Task: estimate the DFT-r2SCAN result for PrIr₃B₂ (P6/mmm, no. 191).
Answer: bulk modulus B0 226 GPa

Task: estimate the DFT-r2SCAN result for GdSi₂ (P6/mmm, no. 191).
Answer: bulk modulus B0 89 GPa

Q: What does r2SCAN, against HSE06's band edges give for Ag on Sn's site in Ba3SnO4 (Pmn21)?
A: The donor ionization energy is 1.52 eV, the acceptor level above the VBM is 1.38 eV and the trap depth of the deepest defect level, relative to the nearest band edge is 1.38 eV.

Task: estimate the DFT-HSE06 result for SnGe₂Si (I4̄2d, no. 122).
Answer: calculated Eg^dir 1.05 eV and calculated electronic band gap Eg with SOC included 0.87 eV

Task: estimate the r2SCAN, harmonic result for HfTaC (Pnma).
Answer: minimum optical phonon frequency at q = 0 (r2SCAN, imaginary given as negative) 46 cm⁻¹, highest optical phonon frequency at the Gamma point calculated with r2SCAN without LO/TO splitting 667 cm⁻¹, r2SCAN frequency of the softest cell-doubling mode (imaginary shown as negative) 38 cm⁻¹, largest imaginary phonon frequency (r2SCAN, given as negative, 0 if none) 0 cm⁻¹, highest phonon frequency calculated with r2SCAN 667 cm⁻¹ and average phonon frequency ⟨ω⟩ calculated with r2SCAN 297 cm⁻¹

Q: What does r2SCAN+rVV10 give for BaAu₅ (P6/mmm, no. 191)?
A: The equilibrium crystal shape (ECS) elongation is 1.16, the flatness of the Wulff polyhedron is 1, the fraction of the Wulff shape covered by the predominant {hkl} family is 37 %, the mean surface energy of the equilibrium morphology is 0.986 J m⁻², the nanoparticle formation energy (size 5 nm) is -0.296 eV per atom and the Wulff shape sphericity Ψ is 0.96.

Task: estimate the DFT-r2SCAN result for Ca₃Ni₂Ga₃ (Cmcm, no. 63).
Answer: density 4.50 g/cm^3, energy relative to the most stable decomposition products 41 meV/atom, cohesive energy (E_coh) 3.46 eV per atom and electronic DOS g(EF) 0.47 per eV per atom

Q: What does r2SCAN+rVV10 give for perfluoropentacene (C22F14) (P21/c)?
A: The V/N is 10.4 Å^3/atom.
As measured, C22F14 (P21/c) has a volume of 11.07 Å³/atom (173 K, diffraction).

Q: What does DFT-r2SCAN give for a neutral In vacancy defect (Vac_In) in SrPt₂InGe (P4/nmm, no. 129) (In-rich conditions)?
A: The formation energy is 1.44 eV.

Q: What does DFT-r2SCAN give for V₃Mo₂B₆ (Cmmm, no. 65)?
A: The net magnetic moment μ is 0.00 μB per atom.

Q: What does DFT-r2SCAN give for Gd₄CCl₅ (C2/m, no. 12)?
A: The formation energy per atom is -1.96 eV per atom.

Task: estimate the a fit to the RPA's screening (on r2SCAN's bands) result for Ca₂BeN₂ (P2₁/c, no. 14).
Answer: screening wave vector 1.32 Å⁻¹

Q: What does r2SCAN+rVV10 give for Pt2InS3 (P-3m1)?
A: The formation energy per atom is -0.53 eV per atom.

Q: What does DFT-r2SCAN give for Ge₂TeS (P2₁/m, no. 11)?
A: The net magnetic moment μ is 0.00 μB per atom.

Task: estimate the DFT-r2SCAN result for HgInAlO4 (Imma).
Answer: density 7.83 g/cm^3, energy relative to the most stable decomposition products 78 meV/atom and cohesive energy (E_coh) 4.43 eV per atom

Q: What does DFT-r2SCAN give for Ba₂₄NiZr₅O₃₆ (P3̄, no. 147)?
A: The formation energy per atom is -2.97 eV per atom.

Task: estimate the DFT-r2SCAN result for MgGeAs2 (I-42d).
Answer: density 4.16 g/cm^3, energy relative to the most stable decomposition products 8 meV/atom and cohesive energy (E_coh) 3.19 eV per atom

Q: What does DFT-r2SCAN give for a (105) slab of Cu₂Au₃ (I4/mmm, no. 139)?
A: The specific surface energy is 1.08 J m⁻².
In experiments on Cu0.4Au0.6 (alloy), the mean surface energy is 0.91 J/m² (1123 K).

Task: estimate the DFT-r2SCAN result for ZrNbO4F (P2221).
Answer: density 4.75 g/cm^3, energy relative to the most stable decomposition products 37 meV/atom and cohesive energy (E_coh) 6.80 eV per atom

Q: What does DFT-HSE06 give for TlNdTe4 (P4/nbm) (remark: 4f levels left out)?
A: The calculated Eg^dir is 1.61 eV and the calculated electronic band gap Eg with SOC included is 0.51 eV.

Task: estimate the r2SCAN+rVV10 result for Li₄Hf₃S₈ (R3̄m, no. 166).
Answer: V/N 18.5 Å^3/atom

Task: estimate the DFT-r2SCAN result for V₆CN₂ (P3̄1m, no. 162).
Answer: formation energy per atom -0.93 eV per atom

Q: What does DFT-HSE06 give for Sn₂Te₅ (C2/m, no. 12)?
A: The calculated Eg^dir is 0.95 eV and the calculated electronic band gap Eg with SOC included is 0.68 eV.

Task: estimate the DFT-r2SCAN result for SnGeTe₃ (P2₁/c, no. 14).
Answer: calculated electronic band gap 0.55 eV